Simulation summary

* NaAlSeCl2 in Ima2: G0W0 with the Bethe-Salpeter equation (from r2SCAN) theoretical optical gap by G0W0 and the Bethe-Salpeter equation 4.95 eV, energy of the lowest direct exciton by G0W0 and the Bethe-Salpeter equation 4.98 eV, theoretical binding energy of the exciton that the optical gap counts 0.94 eV
* RbKAgAs (rubidium potassium silver arsenide) in Ama2: r2SCAN+rVV10 magnetic moment 0.00 μB/atom
* intermetallic Y2Cu6Zn11 in R-3m: DFT (r2SCAN) volume 14.6 Å³/atom
* Cs2RbCrO4 (cesium rubidium chromium oxide) in P2_1, species: O2, start: crystal: DFT (r2SCAN) mass that the first step gives off as O2 1.4 %
* FeV2O6 (iron vanadium oxide) in C2/c: r2SCAN+U formation energy -2.19 eV/atom [experiment: FeV2O6 (phase not stated): formation enthalpy = -1899 kJ/mol, or -2.187 eV/atom (298 K)]
* KPt2P (potassium platinum phosphide) in P6_3/mmc: DFT (r2SCAN) density 8.47 g/cm³, energy above competing phases 119 meV/atom, cohesive energy 4.26 eV/atom, states at Fermi level 0.44 per eV per atom
* Ge3As3Te2 in R-3m: r2SCAN+rVV10 magnetic moment 0.00 μB/atom
* KMo2AsTe in P-6m2: r2SCAN+rVV10 density 4.97 g/cm³, energy above competing phases 175 meV/atom, cohesive energy 4.12 eV/atom, states at Fermi level 0.63 per eV per atom
* K3FeO4 in P212121: r2SCAN+U largest atomic moment 2.33 μB, magnetisation 0.26 T, lead of parallel spins over the best other order 2 meV per magnetic atom
* Ba2CuTcO5 in Pmmm: DFT (r2SCAN) density 6.74 g/cm³, energy above competing phases 60 meV/atom, cohesive energy 5.29 eV/atom, states at Fermi level 0.12 per eV per atom
* K2SiF6 in P-3m1: DFT (r2SCAN) volume 13.3 Å³/atom [experiment: K2SiF6 (Fm-3m): volume = 14.99 Å³/atom (diffraction)]
* zinc-blende HgO, non-spin-polarized: DFT (PBE) density 9.70 g/cm³, cohesive energy 1.82 eV/atom, states at Fermi level 0.08 per eV per atom [experiment: HgO (Pnma): cohesive energy = 400 kJ/mol (heats of formation); HgO (red, orthorhombic, Pnma): density = 11.1 g/cm³ (298 K)]
* KAgPdCl6 (potassium silver palladium chloride) in R3: r2SCAN+rVV10 magnetic moment 0.00 μB/atom
* Ce3ZrO8 (cerium zirconium oxide) in P4/mmm: DFT (r2SCAN) shear modulus 83 GPa, Young's modulus 219 GPa
* W6Co6C in Fd-3m: DFT (r2SCAN) (remark: the magnetic order is undecided) largest atomic moment 1.65 μB, magnetisation 0.69 T, size of the spin polarisation at Fermi level 29 %
* Be6CN3 in R-3: DFT (r2SCAN) density 2.19 g/cm³, energy above competing phases 283 meV/atom, cohesive energy 5.17 eV/atom